Computed values

1. orthorhombic Pb₂SSe (space group #59), (100) surface plane, 6.5 Å thick layer: GGA-PBE theoretical E_gap 0.00 eV; vs experiment: bulk PbS0.5Se0.5 (alloy, Fm-3m): band gap 0.33 eV (300 K)
2. orthorhombic W₃Re (space group #71), (010) surface plane, 4.4 Å thick layer: LDA (remark: doubtful: it includes the strain energy of another functional's geometry) surface formation energy 3.27 J/m^2
3. t-ZrO₂, (100) surface plane, 7.2 Å thick layer: vdW-DF-cx EA 2.53 eV; vs experiment: ZrO2 (phase not stated): electron affinity 2.4 eV
4. Cd2TeSe (space group C222), neutral Cd-on-Te antisite, under -3.6% of biaxial strain in the (110) plane ({100} on the underlying cubic axes), 32-atom cell, from the pure elements: GGA-PBEsol energy of formation 2.38 eV
5. monoclinic GaAl₂N₃ (space group #8), neutral vacancy on the Al sublattice (site 4 of 4), periodic cell with 36 atoms: r²SCAN (remark: doubtful: two programs disagree under PBEsol) net spin magnetisation per cell 3.001 μ_B
6. trigonal SnSi₅C₆ (space group #156), C-site N (site 1 of 6), site fraction 1/18: GGA-PBE substitution energy 0.05 eV
7. trigonal TiO₂ (space group #152), O-site F, site fraction 1/18: GGA-PBE unit-cell edge length a 5.777 Å, unit-cell parameter c 6.359 Å, ⟨d⟩ from the doped site to its 2 NNs 1.965 Å, relative change in volume per atom 1.440 %
8. orthorhombic HfZrTi₂Ge₄Si₄ (space group #21): r²SCAN near-Fermi-level density of states (DOS, window half-width ≈ 0.4 eV) 0.331 states/eV per atom, formation energy referenced to the F222 phases of ZrTiGe₂Si₂ and HfTiGe₂Si₂ 0.091 meV atom⁻¹